(NH4)6K3Mg7Ru2F27 [#147] | HSE06 | mean atomic volume: 8.8 Å^3/atom
TiTa2V2O10 [#113] | HSE06 | mean atomic volume: 10.9 Å^3/atom
Ba3Si2Po6 [#167] | r2SCAN | mean atomic volume: 42.1 Å^3/atom
TiMnGe [#189] | r2SCAN | mean atomic volume: 15.2 Å^3/atom
rock-salt SnSe [Fm-3m] | PBEsol | mean atomic volume: 26.3 Å^3/atom; vs observed: volume = 27.27 Å³/atom (diffraction)
LaSiCN [#24] | HSE06 | mean atomic volume: 13.7 Å^3/atom
LaPb7 [#123] | r2SCAN | mean atomic volume: 30.8 Å^3/atom
Li2TiSiO5 [P4/nmm] | r2SCAN | mean atomic volume: 10.1 Å^3/atom
LiZn2AlO4 [#31] | r²SCAN+rVV10 | mean atomic volume: 10.8 Å^3/atom
Zr2Nb2C3As [#194] | r2SCAN | mean atomic volume: 13.7 Å^3/atom
NaSc2Te4 [#166] | r²SCAN+rVV10 | mean atomic volume: 29.3 Å^3/atom
Sr4CuFe3O12 [#229] | r2SCAN | mean atomic volume: 11.2 Å^3/atom
LiZr3Pd2N [#227] | PBEsol | mean atomic volume: 15.4 Å^3/atom
NaTiBi [#139] | r²SCAN+rVV10 | mean atomic volume: 25.4 Å^3/atom
RhZr4Te8 [#164] | r2SCAN | mean atomic volume: 28.0 Å^3/atom
PtGe2Te2I2Br2 [#164] | rev-vdW-DF2 | mean atomic volume: 30.5 Å^3/atom
AgCo2O4 [#227] | r2SCAN | mean atomic volume: 10.3 Å^3/atom
Sc6TeO12 [#148] | HSEsol | mean atomic volume: 11.1 Å^3/atom
ScRhZrRuTe2 [#160] | PBEsol | mean atomic volume: 20.2 Å^3/atom
CsTa3Se6 [#189] | r2SCAN | mean atomic volume: 29.4 Å^3/atom
GeWO4 [P21/c] | r2SCAN | mean atomic volume: 13.3 Å^3/atom
CsNb2AsS2 [#187] | r²SCAN+rVV10 | mean atomic volume: 20.6 Å^3/atom
Ti4SiN3 [#194] | r2SCAN | mean atomic volume: 10.9 Å^3/atom
YUO4 [#70] | r2SCAN | mean atomic volume: 12.9 Å^3/atom